Simulation summary

- C3Te8 in P-1, at 1 GPa: rVV10 average volume per atom 29 Å³ per atom
- tetragonal Fe2ZrSi2 in I4/mmm: DFT (PBEsol) average volume per atom 14 Å³ per atom
- Ti3Ni4Ge4 in Immm, +0.5% biaxial strain in the (001) plane: DFT (PBEsol) average volume per atom 14 Å³ per atom
- monoclinic TiMoReSe6 in Cm, (010)-plane biaxial strain: -2.4%: r2SCAN+rVV10 average volume per atom 20 Å³ per atom
- C14 YOs2, (0001)-plane biaxial strain: +3.6%: DFT (PBEsol) average volume per atom 18 Å³ per atom
- hexagonal tungsten mononitride in P6_3/mmc: DFT (PBEsol) average volume per atom 10 Å³ per atom [expt.: WN (P-6m2): volume 10.23 Å³/atom (diffraction)]
- tetragonal BaW2O4 in I4_1/amd: DFT (PBEsol) average volume per atom 13 Å³ per atom
- rhombohedral CoNi2Ge4 in R-3m: GAM average volume per atom 15 Å³ per atom
- tetragonal ordered SnHgSe0.5Te1.5 in I4/mmm: PET-OMAD-S (machine-learned potential) average volume per atom 28 Å³ per atom
- cubic Mg2Ga6N in Fm-3m: hybrid DFT (HSE06) average volume per atom 18 Å³ per atom
- C12H14Ru in P212121: r2SCAN+D3(BJ) average volume per atom 8 Å³ per atom [expt.: volume 8.68 Å³/atom (100 K, diffraction)]
- cubic tungsten in Im-3m, uniaxial [111] strain of -0.75%: DFT (r2SCAN) average volume per atom 16 Å³ per atom [expt.: unstrained W (Im-3m): volume 15.85 Å³/atom (298 K, diffraction)]
- rhombohedral Y3P2 in R-3m: hybrid DFT (HSE06) average volume per atom 26 Å³ per atom
- trigonal AcAuTeO6 in P312: SevenNet-l3i5 (machine-learned potential) average volume per atom 16 Å³ per atom
- tetragonal Pb2CdS3 in I4/mmm, (110)-plane biaxial strain: +0.5%: DFT (r2SCAN) average volume per atom 25 Å³ per atom
- ZnIn2Se4 in R3m: optB88-vdW average volume per atom 28 Å³ per atom [expt.: ZnIn2Se4 (I-4): volume 26.60 Å³/atom (diffraction)]
- In3BN2P2 in P3m1: AM05 average volume per atom 17 Å³ per atom
- monoclinic Cs3RhF6 in C2/m: optB88-vdW average volume per atom 21 Å³ per atom
- orthorhombic copper cadmium tin selenide in Pmm2: DFT (PBEsol) average volume per atom 24 Å³ per atom [expt.: Cu2CdSnSe4 (I-42m): volume 24.26 Å³/atom (diffraction)]
- rhombohedral ScGe3BiTe6 in R3m: DFT-LDA average volume per atom 28 Å³ per atom
- tetragonal NbRu3 in I4/mmm: optB88-vdW average volume per atom 15 Å³ per atom
- trigonal TaMoFe4 in P-3m1: EAM (force field) average volume per atom 13 Å³ per atom
- tetragonal digallium pentatelluride in I4/m, uniaxial [100] strain of +3%: DFT (r2SCAN) average volume per atom 34 Å³ per atom
- rhombohedral V4IrNi3 in R-3m: DFT (r2SCAN) (remark: doubtful) average volume per atom 13 Å³ per atom
- rhombohedral MgScInSiO6 in R3: DFT (r2SCAN) average volume per atom 10 Å³ per atom
- monoclinic Fe6PtPd in Cm: DFT (PBEsol) average volume per atom 12 Å³ per atom
- tetragonal MgFeCu2N in P4/mmm: DFT (r2SCAN) average volume per atom 12 Å³ per atom
- tetragonal Au3Pd in I4/mmm: hybrid DFT (HSE06) average volume per atom 17 Å³ per atom
- tetragonal Ta2Al in I4/mmm: PET-OMat-S (machine-learned potential) average volume per atom 18 Å³ per atom
- monoclinic Cr2Mn in C2/m, (010)-plane biaxial strain: +3%: DFT (PBEsol) average volume per atom 11 Å³ per atom
- BaAg2SnSi in I4mm: DFT (r2SCAN) average volume per atom 24 Å³ per atom
- monoclinic ordered ZrIrSi0.75Ge0.25 in Pm: MACE-MPA-0 (machine-learned potential) average volume per atom 17 Å³ per atom